Computed values

Gd2O2Se (space group P-3m1)
functional: hybrid DFT (HSE06)
computed smallest direct band-gap energy E_g,dir: 3.36 eV
computed SOC-corrected band gap: 3.06 eV
observed: optical gap 3.6 eV (roughly, at an unstated temperature, on a powder)

cubic Ti₂Pr₂O₇ (space group Fd3̄m)
functional: hybrid DFT (HSE06)
remark: 4f levels left out
computed smallest direct band-gap energy E_g,dir: 4.49 eV

trigonal SnCu₂BaS₄ (space group P3₁21)
functional: hybrid DFT (HSE06)
computed smallest direct band-gap energy E_g,dir: 1.62 eV
observed: band gap 1.96 eV (powder, 295 K, diffuse reflectance)

orthorhombic GaMg₂CuS₄ (space group Pmn2₁)
functional: hybrid DFT (HSE06)
computed smallest direct band-gap energy E_g,dir: 3.04 eV
computed SOC-corrected band gap: 3.03 eV

triclinic Ca₁₁Si₉As₁₆ (space group P1)
functional: hybrid DFT (HSE06)
computed smallest direct band-gap energy E_g,dir: 1.45 eV
computed SOC-corrected band gap: 1.16 eV
density: 3.70 g/cc
E_hull (compound itself excluded from the hull): 54 meV/atom

cubic Lu₂O₃ (space group Ia3̄)
functional: DFT (r2SCAN)
computed smallest direct band-gap energy E_g,dir: 4.10 eV
computed SOC-corrected band gap: 3.89 eV
observed: band gap 5.5 eV (optical edge), band gap 5.5 eV

monoclinic CdCuAgSiS₄ (space group Pc)
functional: hybrid DFT (HSE06)
computed smallest direct band-gap energy E_g,dir: 2.54 eV
computed SOC-corrected band gap: 2.52 eV

orthorhombic ZnMg₂O₃ (space group Cmc2₁)
functional: hybrid DFT (HSE06)
computed smallest direct band-gap energy E_g,dir: 4.30 eV

TmAuMo2O8 (space group Pmmn)
functional: hybrid DFT (HSE06)
remark: 4f levels left out
computed smallest direct band-gap energy E_g,dir: 3.97 eV
computed SOC-corrected band gap: 3.79 eV

Mg2Te3O8 (space group C2/c)
functional: DFT (r2SCAN)
computed smallest direct band-gap energy E_g,dir: 4.06 eV

zircon-type YAsO₄
functional: hybrid DFT (HSE06)
computed smallest direct band-gap energy E_g,dir: 6.11 eV

tetragonal Ga₂GeTe (space group I4̄2d)
functional: hybrid DFT (HSE06)
computed smallest direct band-gap energy E_g,dir: 1.13 eV
computed SOC-corrected band gap: 0.94 eV